{"formula": "ordered Mg0.75Zn0.25O", "sg": "Pm-3m, cubic", "xc": "r2SCAN+rVV10 with independent particles and HSE06's gap", "Abbe value": 51.2}
{"formula": "LiPF6·3H2O", "sg": "P63mc", "xc": "HSE", "calculated smallest direct band-gap energy E_g,dir [eV]": 7.98}
{"formula": "Ca2Ir2Si2B", "sg": "C2/m, monoclinic", "xc": "r2SCAN, quasi-harmonic to first order", "r2SCAN-calculated average linear thermal expansivity at T = 300 K [10⁻⁶/K]": 9.0, "r2SCAN average linear TEC in the range 300–1000 K [10⁻⁶/K]": 9.67, "r2SCAN Grüneisen parameter γ at 300 K": 1.32, "thermal pressure coefficient αK_T at 300 K calculated with r²SCAN [MPa/K]": 2.65}
{"formula": "Zn2As2O7 (zinc pyroarsenate)", "sg": "C2/m, monoclinic", "xc": "r²SCAN", "theoretical density [g/cm3]": 4.99, "energy above the lowest-energy combination of other phases [meV atom⁻¹]": 10, "cohesion energy [eV atom⁻¹]": 4.07}
{"formula": "Ca3Cu6Zn2 intermetallic", "sg": "Im-3m, cubic", "xc": "r2SCAN, for the best-conducting or the mean polarisation", "lowest plasmon energy ħω_p (highest-conductivity or averaged polarization) [eV]": 11.61}
{"formula": "orthorhombic Ca2Si", "sg": "Pnma", "xc": "r2SCAN with independent particles and HSE06's gap, where absorption reaches 1 per μm", "remark": "0.56 eV above the gap", "photon energy at which the absorption coefficient reaches 1 μm⁻¹ [eV]": 1.09}
{"formula": "AgIn2AsTe2", "sg": "Cc, monoclinic", "case": "temperature: 600, bands: hse06, carriers: electrons, doping: 19", "xc": "perturbation theory (r2SCAN)", "electronic contribution to the dielectric constant as entered in AMSET": 11.5}
{"formula": "Fe2Be3B", "sg": "R-3m", "xc": "r2SCAN, with independent particles", "optical constant k of the film at 248 nm": 1.90, "thin-film refractive index (n) at λ = 248 nm": 2.12}
{"formula": "Bi2Te2Se", "sg": "R-3m, rhombohedral", "xc": "r2SCAN+rVV10", "lattice thermal conductivity along the a axis at 300 K from the Boltzmann transport equation with r2SCAN [W m⁻¹ K⁻¹]": 2.45, "r2SCAN lattice thermal conductivity κ_L in the b direction at 300 K from the phonon Boltzmann equation [W m⁻¹ K⁻¹]": 2.45, "c-axis lattice thermal conductivity at 300 K from the Boltzmann transport equation with r2SCAN [W m⁻¹ K⁻¹]": 0.72, "phonon MFP at 50% of cumulative κ_L at 300 K from the Boltzmann transport equation with r2SCAN [nm]": 40.1, "isotopically pure average lattice thermal conductivity at 300 K (r2SCAN, BTE) [W m⁻¹ K⁻¹]": 1.88, "four-phonon (4ph) share of scattering among the phonons responsible for heat transport at 300 K from the Peierls–Boltzmann equation in r2SCAN [%]": 8.0, "experiment": "thermal conductivity 1.35 W/(m K) (in the basal plane, 300 K, less the electrons' part, lattice part), thermal conductivity 1.56 W/(m K) (conductivity 0.85e4 S/m)"}
{"formula": "Ba2CaRh intermetallic", "sg": "Immm, orthorhombic", "xc": "r2SCAN+rVV10", "remark": "the magnetic order is undecided", "magnetization M [μB per atom]": 0.1}
{"formula": "zavaritskite (bismuth oxide fluoride)", "sg": "P4/nmm, tetragonal", "xc": "r2SCAN+rVV10", "magnetization M [μB per atom]": 0.0}
{"formula": "Cs2TeSe3", "sg": "P21/c", "xc": "r2SCAN+rVV10", "volume [Å3/atom]": 40}
{"formula": "Mg2Rh3Al", "sg": "P-3m1", "xc": "r²SCAN", "E_form [eV atom⁻¹]": -0.8}
{"formula": "lanthanum titanium oxide La2TiO5", "sg": "Cmcm, orthorhombic", "xc": "Boltzmann equation in r2SCAN", "fractional contribution of intermode tunnelling to κ_ph at T = 300 K from the phonon Boltzmann equation in r2SCAN [%]": 16.38, "ratio of largest to smallest principal lattice thermal conductivity at 300 K from the phonon Boltzmann equation at the r²SCAN level": 2.67, "lowest principal lattice thermal conductivity at 300 K from the phonon Boltzmann equation with r2SCAN force constants [W m⁻¹ K⁻¹]": 1.76, "mean phonon Γ/ω at 300 K (r2SCAN BTE) [%]": 4.19, "mean phonon thermal conductivity at 300 K calculated with the r2SCAN functional [W m⁻¹ K⁻¹]": 3.11}
{"formula": "lead bismuth oxide PbBi2O5", "sg": "Pnma, orthorhombic", "xc": "r2SCAN+rVV10", "theoretical density [g/cm3]": 9.30, "energy above the lowest-energy combination of other phases [meV atom⁻¹]": 77, "cohesion energy [eV atom⁻¹]": 3.97}
{"formula": "LiBeP", "sg": "P4/nmm", "xc": "HSE", "volume [Å3/atom]": 13, "experiment": "volume 13.15 Å³/atom (diffraction)"}
{"formula": "ZnSnF6 (zinc hexafluorostannate)", "sg": "R-3, rhombohedral", "xc": "a fit to the RPA's screening (on r2SCAN's bands)", "inverse screening length [Å⁻¹]": 1.44}
{"formula": "Ge2VO6", "sg": "P4_2/mnm, tetragonal", "case": "element: Ge", "xc": "harmonic phonons in HSE06 (with PBEsol+U's Born charges)", "rms vibrational amplitude of germanium along a single axis at 0 K with the HSE06 hybrid functional [Å]": 0.0321, "rms vibrational amplitude of germanium along a single axis at 298 K with the HSE06 hybrid functional [Å]": 0.05}
{"formula": "mercury titanium sulfide HgTiS2", "sg": "R-3m, rhombohedral", "case": "gap: HSE06, wavelength: 288, period: 100, width: 30, height: 150", "xc": "r2SCAN+rVV10, with independent particles", "thin-film refractive index (n) at λ = 288 nm": 2.55, "optical constant k of the film at 288 nm": 1.67}
{"formula": "calcium hafnium oxide Ca2Hf7O16", "sg": "R-3, rhombohedral", "xc": "DD-r2SCANH with spin-orbit coupling", "calculated bandgap energy [eV]": 7.0}
{"formula": "tantalum manganese boride Ta2MnB2", "sg": "P4/mbm, tetragonal", "xc": "r2SCAN+rVV10", "theoretical density [g/cm3]": 13.09, "energy above the lowest-energy combination of other phases [meV atom⁻¹]": 1, "cohesion energy [eV atom⁻¹]": 7.27, "DOS at the Fermi level [per eV per atom]": 0.41}
{"formula": "Pt2ZnGa intermetallic", "sg": "Fm-3m, cubic", "case": "(221) surface", "xc": "r2SCAN+rVV10", "work function Φ [eV]": 4.8}
{"formula": "Sr2MgAg2 intermetallic", "sg": "C2/c, monoclinic", "xc": "r²SCAN", "E_form [eV atom⁻¹]": -0.2}
{"formula": "zinc aluminum sulfide Zn2Al2S5", "sg": "C2, monoclinic", "case": "temperature: 300, grain: 20", "xc": "Boltzmann equation in PET-MAD, on a structure that the potential relaxed and DFT didn't", "orientationally averaged lattice thermal conductivity κ_lat with grain-boundary scattering (d = 20 nm, T = 300 K, ML potential, BTE) [W m⁻¹ K⁻¹]": 1.61}
{"formula": "calcium cadmium oxide Ca3CdO4", "sg": "Cmmm, orthorhombic", "xc": "r²SCAN", "E_form [eV atom⁻¹]": -2.7}
{"formula": "cubic Laves phase TiCo2", "xc": "r²SCAN", "E_form [eV atom⁻¹]": -0.2}
{"formula": "A-site-ordered perovskite SrCu3Ru4O12", "case": "(211) surface", "xc": "r²SCAN", "γ_surf [J/m²]": 1.5}
{"formula": "hcp gadolinium metal", "xc": "r²SCAN", "largest site-resolved magnetic moment [μ_B]": 7.59, "saturation magnetization [T]": 2.73, "E(lowest non-FM order) − E(FM) [meV per magnetic atom]": 6, "experiment": "ordered moment 6.44 μB (single crystal, for Gd, local 4f moment by spin density integration, below saturation at unstated measurement temperature, excludes conduction electron polarization, polarized neutron diffraction), saturation magnetisation 2.589 T (hcp)"}
{"formula": "Dy3Co2Ga9 intermetallic", "sg": "Immm, orthorhombic", "xc": "r²SCAN", "second-largest principal plasma energy ħω_p as a fraction of the largest": 0.68, "α_sol (flat surface) [%]": 43, "T_vis (daylight, 10 nm thick film) [%]": 17, "LSPR quality factor −ε′/ε″ (λ = 800 nm)": 0.00, "spectral reflectance at 800 nm [%]": 56, "ΔR between polarizations at 800 nm [points]": 7}
{"formula": "platinum iridium oxide PtIrO4", "sg": "Cmmm, orthorhombic", "xc": "r²SCAN", "E_form [eV atom⁻¹]": -0.8}
{"formula": "ordered GaSb0.75P0.25", "sg": "P-43m, cubic", "xc": "r2SCAN+rVV10", "volume [Å3/atom]": 26}
{"formula": "cesium magnesium palladium fluoride CsMgPdF5", "sg": "Imma, orthorhombic", "xc": "HSE", "calculated bandgap energy [eV]": 3.0}